w-aluminum nitride, -2.25% uniaxial deformation along [11-20]
functional: DFT (PBE)
remark: without LO-TO splitting
top zone-centre optical mode: 714 cm^-1
measured: AlN (F-43m): highest zone-centre phonon = 646 cm⁻¹ (film, infrared spectroscopic ellipsometry)

trigonal Ni$_2$PtSi$_6$ (space group P-3m1, #164)
functional: SevenNet-0 (machine-learned potential)
remark: without LO-TO splitting
top zone-centre optical mode: 362 cm^-1

β-magnesium arsenide
functional: DFT (PBEsol)
remark: without LO-TO splitting
top zone-centre optical mode: 284 cm^-1

monoclinic PbSi$_3$C$_2$Ge$_2$ (space group Cm, #8)
functional: PET-OMAD-S (machine-learned potential)
remark: without LO-TO splitting
top zone-centre optical mode: 863 cm^-1

trigonal SnTiSe$_4$ (space group P3m1, #156), +2.25% uniaxial deformation along [0001]
functional: r2SCAN+rVV10
remark: without LO-TO splitting
top zone-centre optical mode: 280 cm^-1

MgLaLuSe4 (space group I4mm)
functional: MACE-MPA-0 (machine-learned potential)
remark: without LO-TO splitting
top zone-centre optical mode: 382 cm^-1

w-BN (space group P63mc), -1% uniaxial strain along [11-20]
functional: DFT (PBEsol)
remark: without LO-TO splitting
top zone-centre optical mode: 1122 cm^-1
measured: unstrained BN (hexagonal, AA' stacking, P63/mmc): highest zone-centre phonon = 1366 cm⁻¹ (Raman spectroscopy)

tellurium-I, +1.6% uniaxial deformation along [1-100]
functional: DFT (PBEsol)
remark: without LO-TO splitting
top zone-centre optical mode: 127 cm^-1
measured: unstrained Te (P3221): highest zone-centre phonon = 142 cm⁻¹ (Raman)

MgHgSeTe (space group R3m)
functional: PET-OMAD-S (machine-learned potential)
remark: without LO-TO splitting
top zone-centre optical mode: 242 cm^-1

rock-salt yttrium nitride (space group Fm-3m, #225)
functional: DFT-LDA
remark: without LO-TO splitting
top zone-centre optical mode: 198 cm^-1

MnFe2CoNi8 (space group Pmmm)
functional: MACE-MPA-0 (machine-learned potential)
remark: without LO-TO splitting
top zone-centre optical mode: 265 cm^-1

orthorhombic La$_3$Ge$_2$N$_3$O$_4$ (space group Immm, #71)
functional: MACE-MPA-0 (machine-learned potential)
remark: without LO-TO splitting
top zone-centre optical mode: 768 cm^-1

orthorhombic Sn$_5$Si$_9$ (space group Imm2, #44)
functional: MACE-MPA-0 (machine-learned potential)
remark: without LO-TO splitting
top zone-centre optical mode: 402 cm^-1

orthorhombic SnTiPb$_2$O$_6$ (space group Pmm2, #25)
functional: MACE-MPA-0 (machine-learned potential)
remark: without LO-TO splitting
top zone-centre optical mode: 680 cm^-1

rhombohedral thallium antimony telluride (space group R-3m, #166)
functional: DFT (PBEsol)
remark: without LO-TO splitting
top zone-centre optical mode: 138 cm^-1

t-zirconia, biaxial ε$_∥$ = -1%, (001) plane
functional: DFT (PBE)
remark: without LO-TO splitting
top zone-centre optical mode: 642 cm^-1
measured: unstrained ZrO2 (tetragonal, P42/nmc): highest zone-centre phonon = 648 cm⁻¹ (powder, Raman spectroscopy)